Task: estimate the r2SCAN+D3(BJ) result for WSe3 [Pm-3m].
Answer: cell volume per atom 29.4 Å3/atom

Q: What does MACE-MPA-0 (machine-learned potential) give for Co₈SiGe₃ [Imm2, no. 44] (P = 4 GPa)?
A: The cell volume per atom is 11.3 Å3/atom.

Task: estimate the PET-MAD-S 1.6+D3(BJ) (machine-learned potential) result for ZnHgSeTe [Pmm2, no. 25] (under biaxial strain of +3% in the (001) plane).
Answer: cell volume per atom 28.9 Å3/atom

Task: estimate the PET-OMat-S (machine-learned potential) result for Ti₂InCN₂ [Cm, no. 8] (uniaxial strain ε = +2% along [100]).
Answer: cell volume per atom 11.1 Å3/atom

Task: estimate the PET-OMat-S (machine-learned potential) result for BaSnSTe [Pmm2, no. 25].
Answer: cell volume per atom 35.7 Å3/atom

Task: estimate the DFT (r2SCAN) result for Mg₂TiGeO₆ [R3, no. 146] (P = 15 GPa).
Answer: cell volume per atom 9.3 Å3/atom

Q: What does DFT (r2SCAN) give for Y₄AsPSe₃ [P6̄m2, no. 187]?
A: The cell volume per atom is 27.5 Å3/atom.

Q: What does SevenNet-l3i5 (machine-learned potential) give for LiZnPS4 [I-4] (-4.5% biaxial strain in the (001) plane)?
A: The cell volume per atom is 21.2 Å3/atom.
Experimentally, unstrained LiZnPS4 (I-4) has a volume of 20.96 Å³/atom (diffraction).

Task: estimate the DFT (PBEsol) result for YNbO4 [P2/c] (started as P2/c).
Answer: cell volume per atom 12.0 Å3/atom
Experimentally, YNbO4 (C2/c) has a volume of 12.22 Å³/atom (diffraction).

Task: estimate the DFT (PBEsol) result for B₃Sb₂As [Imm2, no. 44] (under biaxial strain of +1.5% in the (001) plane).
Answer: cell volume per atom 16.8 Å3/atom

Q: What does DFT (PBE) give for ferroelectric LiNbO3 [R3c]?
A: The cell volume per atom is 10.9 Å3/atom.
In experiments on it, the volume is 10.63 Å³/atom (293 K, diffraction).

Task: estimate the r2SCAN+D3(BJ) result for NbVWS₈ [Cm, no. 8] (P = 2 GPa).
Answer: cell volume per atom 25.1 Å3/atom